When Sr2Ti2Sb2OF2 [I4/mmm] (ε_biax = +0.75% in the (001) plane) is calculated with DFT (PBEsol), the lowest optical phonon at the zone centre (negative if imaginary) is 77.28 cm⁻¹.
When Rb2CaMgBi2 [P-4m2] is calculated with optB88-vdW, the hole mass (harmonic mean over directions) is 0.692 m_e, the shear modulus (Hill average) is 11.21 GPa, the Young's modulus (Hill average) is 28.34 GPa, the elastic constant C11 is 39.93 GPa and the elastic constant C12 is 9.36 GPa.
When Ta2Ni2AlIn [P-4m2] is calculated with DFT (PBEsol), the formation energy is -0.19 eV per atom.
We ran DFT (PBEsol) on Heusler MnFe2Si (ε_biax = -2% in the (001) plane) and found that its volume is 10.4 Å³ per atom. Measurements on unstrained MnFe2Si (Fm-3m) find a volume of 10.92 Å³/atom (diffraction).
When BaBF5 [Pmn21] (+0.5% biaxial strain in the (001) plane) is calculated with HSE06 hybrid DFT, the lattice constant a is 5.032 Å, the lattice constant b is 8.634 Å, the lattice constant c is 4.500 Å, the density is 4.130 g/cm³, the mean distance to the nearest neighbour is 1.768 Å and the shortest distance from B to its first shell of neighbours is 1.376 Å.
We ran rev-vdW-DF2 on MoWO6 [P4mm] (-2.4% [110] uniaxial strain, lateral dimensions fixed) (remark: doubtful: the gap is so narrow that the bands may be inverted) and found that its hole mass (harmonic mean over directions) is 1.929 m_e.
When VSe [Cmcm] is calculated with DFT-LDA, the largest spin moment on one atom is 2.522 μB.
We ran TASK on ZrTiO4 [P-421m] (-1% uniaxial strain along [001]) (remark: doubtful) and found that its mean electron effective mass is 3.34 electron masses.
When MnIrCoPb [F-43m] is calculated with TPSS, the net magnetic moment is 1.27 μB per atom.
When Mo6Ni7 [R-3m] (uniaxial strain ∥ [1-100]: +1%) is calculated with r2SCAN meta-GGA, the volume is 12.7 Å³ per atom.
We ran TM on PbVO3 [P21/m] (in the ferromagnetic phase) and found that its net magnetic moment is 0.20 μB per atom.
When NaGaCr2O8 [C2/m] is calculated with r2SCAN0, the calculated band gap is 4.52 eV.
When Cd5Hg3Se6Te2 [R3m] is calculated with r2SCAN meta-GGA, the volume is 30.6 Å³ per atom.
When Zr4RuCo [I422] is calculated with r2SCAN meta-GGA, the calculated band gap is 0.00 eV.
When K2HfHF5 [Amm2] is calculated with DFT (PBEsol), the onset of strong absorption (10 per μm) is 5.249 eV, the reflectance at 589 nm is 6.211 %, the refractive index at 589 nm is 1.664, the extinction coefficient at 589 nm is 0.000, the refractive index at 193 nm is 1.558 and the extinction coefficient at 193 nm is 0.154.
We ran MACE-MPA-0 (machine-learned potential) on Sn4Zn2S3Se3 [C2/m] (6 GPa) and found that its volume is 21.4 Å³ per atom.
When Ba2CrNbO6 [Fm-3m] (uniaxial strain ∥ [111]: +0.8%) is calculated with PET-OMat-S (machine-learned potential) (remark: not the ground state), the energy relative to the unstrained cell is 0.653 meV/atom and the uniaxial stress, positive in tension is 1.905 GPa.
When Zr2MnRh [Cmmm] is calculated with BEEF-vdW, the formation energy is -0.49 eV per atom.
We ran PET-OMat-S+D3(BJ) (machine-learned potential) on TlGa3Al3Sb7 [R3m] (remark: without LO-TO splitting) and found that its highest zone-center phonon frequency is 328 cm⁻¹.
When Cr2NiAu [P4/mmm] (+2.4% [110] uniaxial strain, lateral dimensions fixed) is calculated with HSE06 hybrid DFT, the net magnetic moment is 0.24 μB per atom.
When RuCo4Ni [Amm2] is calculated with MVS, the net magnetic moment is 1.43 μB per atom.
When LuCu4Al8 [I4/mmm] is calculated with DFT (PBEsol), the density of states within about 0.4 eV of the Fermi level is 0.265 states/eV per atom.
We ran SevenNet-0 (machine-learned potential) on PbSnS3 [Pm-3m] (12 GPa) and found that its longitudinal speed of sound in a polycrystal is 4.957 km/s, its transverse speed of sound in a polycrystal is 2.496 km/s and its elastic Debye temperature is 297.3 K.
When Fr2HfCl6 [P-3m1] is calculated with PET-MAD-S 1.6 (machine-learned potential) (remark: without LO-TO splitting), the highest zone-center phonon frequency is 312 cm⁻¹.
When TaPt2Ni [I4/mmm] (+3% uniaxial strain along [001], other dimensions held) is calculated with r2SCAN meta-GGA, the density of states within about 0.2 eV of the Fermi level is 0.407 states/eV per atom, the mean Fermi velocity is 5.074 10⁵ m/s and the uniaxial stress, positive in tension is 11.37 GPa.
When 21R-SiC [R3m] (at 2 GPa) is calculated with PET-MAD-S 1.6 (machine-learned potential), the volume is 10.3 Å³ per atom. When SiC (P3m1) at ambient pressure is measured, the volume is 10.35 Å³/atom (diffraction).
When AuZn2Pb [P4/mmm] is calculated with r2SCAN meta-GGA, the reflectance at 589 nm is 85.51 %, the refractive index at 589 nm is 1.402, the extinction coefficient at 589 nm is 5.739 and the extinction coefficient at 193 nm is 1.806.
We ran HSE06 hybrid DFT on Sc2Ti2O7 [Fd-3m] (at 4 GPa) and found that its calculated band gap is 4.04 eV.
When CsCl-type LaSb [Pm-3m] is calculated with rVV10, the density of states within about 0.2 eV of the Fermi level is 0.791 states/eV per atom and the mean Fermi velocity is 3.145 10⁵ m/s.
We ran DFT (PBEsol) on HgCu5 [P-62m] and found that its calculated band gap is 0.00 eV.
When Cu2ZnGeS4 [Pmn21] (12 GPa) is calculated with DFT (PBEsol), the onset of strong absorption (10 per μm) is 2.498 eV, the reflectance at 589 nm is 29.20 %, the refractive index at 589 nm is 3.322, the extinction coefficient at 589 nm is 0.295, the refractive index at 193 nm is 2.524 and the extinction coefficient at 193 nm is 1.980. As measured, Cu2ZnGeS4 (phase not stated) at ambient pressure has a refractive index of 2.65 (at 886 nm, at photon energy 1.4 eV).
We ran r2SCAN meta-GGA on In5GaAs2Sb4 [Cm] (ε_biax = -0.5% in the (010) plane) and found that its calculated band gap is 0.00 eV.